DFT results

Sr3MgPtO6 (space group R-3c) was studied in r2SCAN, where its compression modulus equals 119 GPa.

Within r2SCAN, CuInS2 (space group Pna21) is found to have a compression modulus of 73 GPa. In experiments on CuInS2 (I-42d), the bulk modulus is 75 GPa.

MgGaF$_6$ (space group Fm$\bar{3}$m) was studied in r2SCAN, where its compression modulus equals 81 GPa.

Within r2SCAN+U, rutile NiF2 (space group P42/mnm) is found to have a compression modulus of 125 GPa. Experiment gives it a bulk modulus of 119 GPa.

ScTi$_3$Sb$_2$ (space group I4mm) was studied in r2SCAN, where its compression modulus equals 92 GPa.

NiAu$_2$(NH$_3$)$_2$(CN)$_4$ (space group C2/c) was studied in r2SCAN+rVV10, where its compression modulus equals 28 GPa.

Within r2SCAN, CaAg$_2$Au$_4$ (space group I4/mmm) is found to have a compression modulus of 102 GPa.

half-Heusler NbCoSn was studied in r2SCAN, where its compression modulus equals 169 GPa.